First-principles data

PBEsol+SOC run on rhombohedral CoWF6 (R-3) finished: theoretical Eg = 0.0 eV
HSE06 hybrid DFT run on infinite-layer CaCuO2, (110) in-plane biaxial strain of -1.6% finished: theoretical Eg = 0.0 eV; vs experiment: unstrained CaCuO2 (P4/mmm): band gap = 1.5 eV
evGW@r2SCAN run on InSbSe3 (Cmc21), +3% uniaxial strain along [100] finished: theoretical Eg = 0.5 eV; vs experiment: unstrained InSbSe3 (α, orthorhombic): band gap = 1.1 eV
WC run on orthorhombic Sr2Cu (Pnnm) finished: theoretical Eg = 0.0 eV
r2SCANh run on delafossite AgAlO2 (R-3m) finished: theoretical Eg = 2.6 eV; vs experiment: band gap = 3.2 eV (3-layer polytype, powder, diffuse reflectance)
DFT (PBEsol) run on trigonal ordered Cd0.75Hg0.25Se (P3m1), in the unit cell of Cd3HgS4 finished: theoretical Eg = 0.2 eV
HSE03 run on orthorhombic Ti5Pt3 (Cmmm) finished: theoretical Eg = 0.0 eV
r2SCAN meta-GGA run on orthorhombic GeSi5 (Imm2), uniaxially strained by +2% along [001] finished: theoretical Eg = 0.6 eV
PBE0 run on α-GeTe (R3m), at 1.5 GPa finished: theoretical Eg = 1.3 eV; vs experiment: GeTe (R3m) at ambient pressure: optical gap = 0.5 eV
HSE06 hybrid DFT run on rhombohedral TlNO3 (R3m), in the unit cell of KNO3 finished: theoretical Eg = 3.9 eV
MS1 run on 2H-GaP, uniaxially strained by +1.6% along [11-20] finished: theoretical Eg = 1.7 eV; vs experiment: GaP (P63mc): band gap = 2.19 eV (nanostructure, film, 10 K, photoluminescence excitation)
DSH run on tetragonal ordered Sr0.5Ca0.5O (P4/mmm) finished: theoretical Eg = 6.5 eV
r2SCAN meta-GGA run on orthorhombic TaPdIn (Cmcm) finished: theoretical Eg = 0.0 eV
HSE06 hybrid DFT run on Cr4Ru (I4/m), +2% biaxial strain in the (001) plane, other dimensions held finished: theoretical Eg = 0.0 eV
HSE06 hybrid DFT run on Ir3In2Al (P4/mmm), +3.6% biaxial strain in the (001) plane finished: theoretical Eg = 0.0 eV
WC run on tetragonal CaNiRuSi2 (I-4m2), in the unit cell of CaPdRuSi2 finished: theoretical Eg = 0.0 eV
HLE17 run on tetragonal ordered Sn0.75Ge0.25O2 (P-4m2), at 10 GPa finished: theoretical Eg = 1.9 eV
rVV10 run on trigonal Se (P3121), +1.5% uniaxial strain along [1-100] (remark: doubtful: it relaxed to a cell whose proportions differ from the given one's by over 8%) finished: theoretical Eg = 0.6 eV; vs experiment: unstrained Se (P3121): band gap = 1.8 eV (0 K)
HSE06 hybrid DFT run on monoclinic RhCu2Al2 (Cm), in the unit cell of AgCu2Al2 finished: theoretical Eg = 0.0 eV
optB88-vdW run on rhombohedral Nb2WB6 (R-3m) finished: theoretical Eg = 0.0 eV
TM run on tetragonal BaMgAl (I4/mmm), +2% strain along [110], no Poisson relaxation finished: theoretical Eg = 0.0 eV
HSEsol run on Ti4CAs2N (P-3m1), on the lattice of Ti4CSb2N finished: theoretical Eg = 0.0 eV
DD-RSH-CAM+SOC run on Sn2PtS4Se2 (C2/m) finished: theoretical Eg = 1.2 eV
HSE06 hybrid DFT run on trigonal Rh3Ge2 (P-3m1) finished: theoretical Eg = 0.0 eV
r2SCAN meta-GGA run on orthorhombic ordered KTa0.5Nb0.5O3 (Imm2), (010) in-plane biaxial strain of +1% finished: theoretical Eg = 2.7 eV; vs experiment: unstrained KTa0.5Nb0.5O3 (alloy): band gap = 3.6 eV
r2SCAN meta-GGA run on orthorhombic KAu2PSe4 (I222) finished: theoretical Eg = 1.3 eV
HSE06 hybrid DFT run on monoclinic ordered Cs2Si0.5Ge0.5S3 (Cm), at 2 GPa finished: theoretical Eg = 3.7 eV
DFT (PBEsol) run on cubic ordered LiMg0.25Zn0.75As (P-43m) finished: theoretical Eg = 0.8 eV
HSE06 hybrid DFT run on rhombohedral In5Al2P4As3 (R3m), (0001) in-plane biaxial strain of +2.4% finished: theoretical Eg = 1.2 eV
HSE06 hybrid DFT run on Cu5InTe (P4/mmm) finished: theoretical Eg = 0.0 eV
SCAN+rVV10 run on tetragonal Mg4Zn3O7 (I4/mmm), (001) in-plane biaxial strain of -4.5% finished: theoretical Eg = 2.1 eV
HSE06 hybrid DFT run on monoclinic ordered Sn0.25Ge0.75O2 (C2/m) finished: theoretical Eg = 3.3 eV